Simulation summary

DD-RSH-CAM run on gamma-InSe (space group R3m, no. 160) finished: computed bandgap = 1.50 eV [experiment: band gap = 1.26 eV (300 K, Photoluminescence)]
MN15-L run on monoclinic SrWO4 (space group P2/c, no. 13) finished: computed bandgap = 3.88 eV
HISS+SOC run on trigonal Pb5CdS5Se (space group P3m1, no. 156), uniaxially strained by +1% along [0001] finished: computed bandgap = 0.66 eV
HSE12+SOC run on η-AuSn4 (space group Ccce, no. 68), +1.6% strain along [001], no Poisson relaxation finished: computed bandgap = 0.00 eV
HSE06 run on rhombohedral Li4BaSb2 (space group R-3m, no. 166), in the unit cell of Li4BaAs2 finished: computed bandgap = 0.65 eV
HSE06 run on tetragonal Sc2TaNbGe2 (space group P-4m2, no. 115) finished: computed bandgap = 0.00 eV
LDA run on orthorhombic CdSbP (space group I212121, no. 24), in the unit cell of CdAsP finished: computed bandgap = 0.00 eV
PBEsol run on orthorhombic Cd2ZnSe3 (space group Cmc21, no. 36), in the unit cell of Cd2ZnS3 finished: computed bandgap = 1.04 eV [experiment: unstrained Cd2ZnSe3 (alloy, P63mc): band gap = 1.99 eV (295 K, photoluminescence)]